Calculated properties

Q: What does DFT (PBE) give for wulfenite (PbMoO4)?
A: The calculated minimum direct energy gap is 2.929 eV.

Q: What does DFT-LDA give for the (11-20) facet of ordered AlP0.2As0.6Sb0.2 (R3m) (6.0 Å slab) (remark: doubtful: the gap is so narrow that the bands may be crossed or inverted)?
A: The calculated minimum direct energy gap is 0.060 eV.

Task: estimate the rSCAN result for the (11-20) facet of Zn3STe2 (P3m1) (4.1 Å slab).
Answer: calculated minimum direct energy gap 3.006 eV

Task: estimate the PBE0@PBE result for the (0001) facet of Ba3GaN3 (P63/m) (8.5 Å slab).
Answer: calculated minimum direct energy gap 2.310 eV

Q: What does HSE06@PBE give for the (010) facet of monoclinic LiYO2 (6.1 Å slab)?
A: The calculated minimum direct energy gap is 4.307 eV.

Task: estimate the WC result for the (110) surface of AlN (F-43m) (10.9 Å film).
Answer: calculated minimum direct energy gap 2.693 eV
Experimentally, AlN (F-43m) has a smallest direct gap of 5.93 eV (film, spectroscopic ellipsometry).

Q: What does rSCAN give for the (110) surface of zinc-blende BP (F-43m) (11.3 Å film)?
A: The calculated minimum direct energy gap is 1.381 eV.
Experiment gives BP (F-43m) a smallest direct gap of 4.25 eV (film, photo- and electroreflectance).

Q: What does DFT (PBE) give for NaLaOSe (R3m)?
A: The calculated minimum direct energy gap is 2.079 eV.

Task: estimate the DFT (PBEsol) result for the (100) facet of CsRbSe (P4/nmm) (5.7 Å slab).
Answer: calculated minimum direct energy gap 1.644 eV

Task: estimate the TPSS result for the (110) facet of beta-Li3Sb (13.9 Å slab).
Answer: calculated minimum direct energy gap 1.217 eV
Experiment gives Li3Sb (Fm-3m) a smallest direct gap of 3.1 eV (film, optical).

Task: estimate the HSE06@PBE result for a sheet of Sn3SiS8 (C2/m) (1 layer).
Answer: calculated minimum direct energy gap 2.051 eV

Q: What does HSE06 hybrid DFT give for the (110) surface of MgZnO2 (P4/mmm) (8.6 Å film)?
A: The calculated minimum direct energy gap is 4.026 eV.
In experiments on MgZnO2 (alloy, P63mc), the band gap is 4.5 eV (film).